Calculated properties

crystal & symmetry & case & method & remark & result & experiment \\
\hline
PtRuP8F24 (0001) & R3m, No. 160 & - & r2SCAN+rVV10 & - & surface formation energy 0.14 J/m^2 & - \\
Cu2BeGeSe4 & I-42m & - & r2SCAN meta-GGA & - & volumetric mass density 5.36 g/cc; E_compound − E_competing phases 36 meV per atom; cohesive energy of the solid 3.63 eV/atom & - \\
MgCdSi2P4 & Pc, No. 7 & Ag(Mg) & r2SCAN+rVV10, against HSE06's band edges & - & EA − EV for Ag 0.58 eV; min(ET − EV, EC − ET) for the deepest defect level 0.58 eV & - \\
Zn15PdHf16O48 & P1, No. 1 & - & HSE06 hybrid DFT & - & net magnetic moment μ 0.00 μB/atom & - \\
GaAl3P4 & Pmn21, No. 31 & - & r2SCAN meta-GGA & - & incompressibility 90 GPa & - \\
AlSiAs & P3m1, No. 156 & - & r2SCAN meta-GGA & - & ΔEf -0.38 eV/atom & - \\
rock-salt NbC & Fm-3m & - & r2SCAN, at 300 K with vibrations & - & equilibrium volume at 300 K (r2SCAN + phonons) 11.36 Å^3/atom & volume = 11.16 Å³/atom (diffraction) \\
Y4MgGeSi2 & I4/mcm & - & r2SCAN meta-GGA & the magnetic order is undecided & maximum local magnetic moment 0.05 μ_B; saturation magnetization 0.04 T; magnitude of the spin polarization at the Fermi level 14 %; ferromagnetic stabilization energy relative to the lowest competing magnetic order 3 meV per magnetic atom & - \\
Ce3Sc4N8 & R-3m, No. 166 & - & r2SCAN meta-GGA & - & net magnetic moment μ 0.00 μB/atom & - \\
KGd3O2NI3 & Fmmm, No. 69 & - & HSE06 hybrid DFT & - & calculated electronic band gap 3.14 eV & - \\
GaB6 & C2/m, No. 12 & - & r2SCAN meta-GGA & - & volume per atom 8.9 Å^3/atom & - \\
BN & P63mc & - & HSE06 hybrid DFT & - & ΔEf -1.29 eV/atom & BN (phase not stated): formation enthalpy = -252.3 kJ/mol, or -1.307 eV/atom (298 K) \\
InGa3S4 & R3m, No. 160 & spin-restricted & r2SCAN meta-GGA & - & volume per atom 23.8 Å^3/atom & - \\
CuNiTe & P4/nmm, No. 129 & - & r2SCAN meta-GGA & with most of the surface rearranged & weighted surface energy γ̄ (Wulff shape) 0.54 J/m^2; flatness of the equilibrium crystal shape 1.27; degree of elongation of the equilibrium particle shape 1; formation energy E_f of 5 nm NPs 0.021 eV/atom & - \\
Ga3AsS3 & Cmc21, No. 36 & - & r2SCAN+rVV10 & - & shear modulus 32 GPa; E-modulus 80 GPa & - \\
BiCrO3 & R3c, No. 161 & - & HSE06 hybrid DFT & - & calculated electronic band gap 3.43 eV & BiCrO3 (monoclinic distorted perovskite, C2/c): band gap = 1.4 eV (powder, soft X-ray emission and absorption) \\
Tl15Sr16AuBr32Cl16 & Cm & - & r2SCAN+rVV10 & - & ΔEf -1.93 eV/atom & - \\
Cs2GeSe3 & C2/m, No. 12 & - & r2SCAN meta-GGA & - & shear modulus 6 GPa; E-modulus 15 GPa & - \\
MgSnO2(OH)2 & Pm & - & r2SCAN+rVV10 & - & shear modulus 41 GPa; E-modulus 108 GPa & - \\
N-phase NaNbO3 & - & - & r2SCAN+rVV10 & - & shear modulus 56 GPa; E-modulus 147 GPa & - \\
Co2B & P6222, No. 180 & elements: metals & r2SCAN meta-GGA & - & formation energy E_f of the most favorable swap defect between two different elements 2.57 eV & - \\
TiNb3Al8 & P4mm, No. 99 & - & r2SCAN meta-GGA & - & maximum local magnetic moment 0.38 μ_B; saturation magnetization 0.01 T; magnitude of the spin polarization at the Fermi level 13 %; ferromagnetic stabilization energy relative to the lowest competing magnetic order 8 meV per magnetic atom & - \\
TaS2Br2 & C2/m, No. 12 & - & r2SCAN+rVV10 & - & ΔEf -0.95 eV/atom & - \\
Ga16TeO24F6 & P-3 & - & r2SCAN+rVV10 & - & net magnetic moment μ 0.00 μB/atom & - \\
Ti6InGa & Pm-3 & (111) surface & DFT (PBEsol) & - & workfunction 3.84 eV & - \\
Ag2SiTe3 & Cmc21 & (010) surface & r2SCAN meta-GGA & - & surface formation energy 0.19 J/m^2 & - \\
Hf5Ge3 (10-10) & P63/mcm, No. 193 & - & r2SCAN meta-GGA & - & surface formation energy 1.90 J/m^2 & - \\
RbSc7Ta2B16O2 & R-3m & - & r2SCAN+rVV10 & - & E_compound − E_competing phases 55 meV per atom; total density of states (TDOS) at EF 0.15 per eV per atom & - \\
NbGeAs & Pnma, No. 62 & - & r2SCAN meta-GGA & - & net magnetic moment μ 0.00 μB/atom & - \\
Rb2W2O7 & P-1, No. 2 & - & HSE06 hybrid DFT & - & calculated electronic band gap 5.43 eV & - \\
SrTa18Mo16As4 & P4/mmm, No. 123 & spin-restricted & r2SCAN+rVV10 & - & volumetric mass density 12.60 g/cc; cohesive energy of the solid 6.97 eV/atom; total density of states (TDOS) at EF 0.547 per eV per atom & - \\
Pb2(BF4)F3 & R-3m, No. 166 & - & r2SCAN+rVV10 & - & ΔEf -2.71 eV/atom & - \\